PBEsol gives tetragonal InGa3Al2P6 (indium gallium aluminum phosphide) [No. 115] ((110) plane strained biaxially by -3%) a lattice constant a of 3.902 Å, a lattice constant c of 16.09 Å, a density of 3.829 g/cm³, a mean distance to the nearest neighbour of 2.355 Å, a shortest distance from Al to its first shell of neighbours of 2.347 Å and a longest distance from Al to its first shell of neighbours of 2.347 Å.

PBEsol gives trigonal YAlN2 (yttrium aluminum nitride) [No. 156] a hole mass (harmonic mean over directions) of 1.637 m_e, a shear modulus (Hill average) of 40.48 GPa, a Young's modulus (Hill average) of 110.8 GPa, an elastic constant C11 of 204.7 GPa and an elastic constant C12 of 90.86 GPa.

revPBE gives orthorhombic Ta2O5 (tantalum pentoxide) [No. 59] (ε_[001] = +0.75%, uniaxial) a mean electron mass of 0.46 m_e.

SevenNet-0+D3(BJ) (machine-learned potential) predicts that trigonal LuAgZnP2 (lutetium silver zinc phosphide) [No. 156] (+2% axial strain along [0001] at fixed cross-section) has an energy relative to the unstrained cell of 3.068 meV/atom and a uniaxial stress, positive in tension of 2.659 GPa.

PBEsol gives a nanosheet of Bi2S3 (bismuth sulfide) an electron affinity of 4.46 eV.

MACE-MPA-0 (machine-learned potential) gives rhombohedral MgHgC2O6 [No. 148] an elastic constant C44 of 15.00 GPa, a Poisson's ratio (Hill average) of 0.373, a longitudinal speed of sound in a polycrystal of 5.058 km/s, a transverse speed of sound in a polycrystal of 2.274 km/s and an elastic Debye temperature of 342.8 K.

EAM (force field) predicts that hexagonal TiCu intermetallic [No. 187] ((0001) plane strained biaxially by -2.4%) (remark: doubtful: it relaxed to a cell whose proportions differ from the given one's by over 8%; without LO-TO splitting) has a top optical phonon of 285 cm-1.

PBEsol gives tetragonal Pb2ZrTiO6 (PZT 50/50) [No. 99] ((100) plane strained biaxially by -3%) (remark: doubtful) a mean electron mass of 0.41 m_e.

PBE predicts that tetragonal TiMoN2 (titanium molybdenum nitride) [No. 123] (at the lattice parameters of TiNbN2) (remark: doubtful) has a mean Fermi velocity of 4.816 10⁵ m/s.

r2SCAN predicts that cubic TaNb3 intermetallic [No. 225] has a volume of 18.0 Å³/atom.

PBEsol gives tetragonal MgLaScO4 (magnesium lanthanum scandium oxide) [No. 107] (pressurized to 4 GPa) a change in volume of -2.728 %.

r2SCAN gives tetragonal TiTaRu2 intermetallic [No. 123] a lattice constant a of 3.095 Å, a lattice constant c of 6.297 Å, a density of 11.86 g/cm³, a mean distance to the nearest neighbour of 2.681 Å, a shortest distance from Ru to its first shell of neighbours of 2.666 Å and a longest distance from Ru to its first shell of neighbours of 3.253 Å.

LDA gives trigonal MoW3S2Se6 [No. 156] ((0001) plane strained biaxially by +1.6%) (remark: doubtful: the gap is so narrow that the bands may be inverted) a hole mass (harmonic mean over directions) of 0.948 m_e.

GFN1-xTB (tight binding) predicts that orthorhombic Mo3SnS8 (molybdenum tin sulfide) [No. 25] ((010) plane strained biaxially by +2.4%) (remark: doubtful: it relaxed to a cell whose proportions differ from the given one's by over 8%) has a volume of 18.8 Å³/atom.

Vashishta (force field) predicts that zinc blende indium phosphide [No. 216] (ε_[110] = +0.75%, uniaxial) has a volume of 25.3 Å³/atom. In experiments on unstrained InP (F-43m), the volume is 25.27 Å³/atom (diffraction).

r2SCAN predicts that tetragonal Th3Si2 (thorium silicide) [No. 127] ((100)-plane biaxial strain: +2%, cell clamped out of plane) has a mean distance to the nearest neighbour of 2.907 Å, a shortest distance from Th to its first shell of neighbours of 3.146 Å and a longest distance from Th to its first shell of neighbours of 3.624 Å.

PBE gives B2 GaCo [No. 221] (ε_[110] = -2.4%, uniaxial) (remark: without LO-TO splitting) a top optical phonon of 237 cm-1.

PBEsol gives PdPtS2 [Pmm2] an energy of formation of -0.43 eV/atom.

LDA predicts that trigonal PdCuCoSn intermetallic [No. 156] has a calculated band gap of 0.00 eV.

rev-vdW-DF2 gives hexagonal BN (boron nitride) [No. 187] (ε_[11-20] = +1%, uniaxial) (remark: without LO-TO splitting) a top optical phonon of 1332 cm-1. Experiment gives unstrained BN (hexagonal, AA' stacking, P63/mmc) a highest zone-centre phonon of 1366 cm⁻¹ (Raman spectroscopy).

PBE gives a sheet of NiCoSeTe a spin polarisation near the Fermi level of 33.72 % and a largest spin moment on one atom of 1.273 μB.

LDA predicts that AlV [P-6m2] has a density of states within about 0.2 eV of the Fermi level of 0.685 states/eV per atom.

vdW-DF gives tetragonal In2AsN [No. 115] ((001) plane strained biaxially by -2%) a mean Fermi velocity of 3.051 10⁵ m/s, an energy relative to the unstrained cell of 4.936 meV/atom and a mean in-plane stress, positive in tension of -1.644 GPa.

PBE gives rhombohedral Ta2CSi [No. 166] an energy of formation of -0.39 eV/atom.

PBE gives tetragonal CrMoO6 (chromium molybdenum oxide) [No. 123] a volume of 13.0 Å³/atom.

PBEsol predicts that TiYSc2O6 [P4/mmm] has a volume of 12.4 Å³/atom.

r2SCAN predicts that monoclinic Ge2SnN4 [No. 6] has an energy of formation of -0.01 eV/atom.

LDA predicts that rhombohedral AsI3 (arsenic triiodide) [No. 148] has a volume of 34.2 Å³/atom. Measurements on AsI3 (R-3) find a volume of 40.19 Å³/atom (diffraction).

PBEsol predicts that Pb2HfTiO6 [Pmm2] has a volume of 13.4 Å³/atom.

PBE+U gives rhombohedral Mn2BiSbO6 [No. 146] ((0001) plane strained biaxially by +2.25%) a net moment of 0.80 μB/atom.

MACE-MPA-0 (machine-learned potential) gives monoclinic ScCu4In3O8 (scandium copper indium oxide) [No. 12] a shear modulus (Hill average) of 33.57 GPa, a Young's modulus (Hill average) of 91.67 GPa, a Poisson's ratio (Hill average) of 0.365, a longitudinal speed of sound in a polycrystal of 5.270 km/s, a transverse speed of sound in a polycrystal of 2.429 km/s and an elastic Debye temperature of 337.4 K.

PET-MAD-S 1.6 (machine-learned potential) predicts that tetragonal AlTi2VO8 (aluminum titanium vanadium oxide) [No. 82] has a lowest optical phonon at the zone centre (negative if imaginary) of 101.9 cm⁻¹.